HSE06@PBE run on Al3PAs2 (I-4m2) finished: computed largest eigenvalue gap in the neighborhood of the Fermi level = 2.108 eV, computed E_LUMO − E_HOMO = 2.108 eV
r2SCAN+D3(BJ) run on ordered BiSbS1.5Te0.25Se1.25 (Pm, monoclinic) finished: electron band mass = 0.20 m0
r2SCAN+D3(BJ) run on Hg2SO4 (mercurous sulphate) (P2/c, monoclinic), neutral missing Hg atom (VHg), cell size N_atoms = 28 finished: maximum host-atom displacement = 0.594 angstrom
SevenNet-0 (machine-learned potential) run on NiPdGe (P-62m, hexagonal) finished: heat of formation = -0.3 eV atom⁻¹
PBE+D3(BJ) run on CdCl2-type CdBr2 (R-3m), neutral Cd vacancy, 36-atom cell finished: M_tot per cell = 1.999 μB, largest atomic spin magnetic moment = 0.178 μB
GGA-PBEsol run on TiTa2N3 (I4/mmm, tetragonal), (001) surface plane, 6.5-Å-thick slab finished: WF = 3.2 eV
GGA-PBE run on ordered W0.5Mo0.5Se2 (Pmma, orthorhombic), sheet, 2-layer finished: ionisation energy = 5.0 eV
r2SCAN+D3(BJ)-ATM run on FeSi-type ruthenium monosilicide, (001) surface plane, 16.6-Å-thick slab finished: WF = 4.7 eV
r2SCANh run on monoclinic AlGaO3 (C2/m) finished: computed energy band gap = 5.1 eV; vs measured: AlGaO3 (alloy, R-3c): band gap 6.45 eV (film, XPS energy-loss onset)
r2SCAN meta-GGA run on NaAgTe (P4/nmm, tetragonal), neutral native Te interstitial (Te_{i}), 24-atom cell, μi = μi(pure element) (remark: doubtful: it includes the strain energy of another functional's geometry) finished: formation energy E_f = 1.6 eV
PET-OMat-S (machine-learned potential) run on Mg2CdZn3Se6 (P31m, trigonal) finished: bulk modulus B = 49 GPa
GGA-PBEsol run on SnGe3Si2N8 (Pm), neutral N vacancy (site 2 of 8), 28-atom cell finished: mean outward NN displacement Δr around the defect = -0.129 angstrom, maximum host-atom displacement = 0.627 angstrom